Calculated properties

crystal	space group	case	theory	result	lab value
AgCeSb2	P4/nmm	-	PBE	magnetic moment 0.00 μB per atom	saturation moment per atom = 0.1 μB (tetragonal ZrCuSi2 type, single crystal, 2 K, SQUID magnetometry)
KBe4As3	R-3m	no spin	r2SCAN	elastic shear modulus 45 GPa; modulus of elasticity 108 GPa	-
MnP-type molybdenum monoarsenide	Pnma	-	r2SCAN	density ρ 8.72 g cm⁻³; decomposition energy ΔE_d (compound minus competing phases) 44 meV per atom; atomization energy per atom 4.52 eV atom⁻¹; electronic DOS g(E_F) 0.51 per eV per atom	-
Ta3B8	P6/mmm	-	r2SCAN	bulk modulus K 275 GPa	-
Ba4CoFe3O11	P4/mmm	-	r2SCAN	ΔE_f -2.19 eV atom⁻¹	-
Hg2Li2K4S5	Imm2	-	r2SCAN+rVV10	density ρ 3.49 g cm⁻³; decomposition energy ΔE_d (compound minus competing phases) 78 meV per atom; atomization energy per atom 2.87 eV atom⁻¹	-
Zn5AgRh4	P4/m	-	r2SCAN	bulk modulus K 174 GPa	-
MnTaN2	Cmcm	-	r2SCAN	ΔE_f -0.91 eV atom⁻¹	-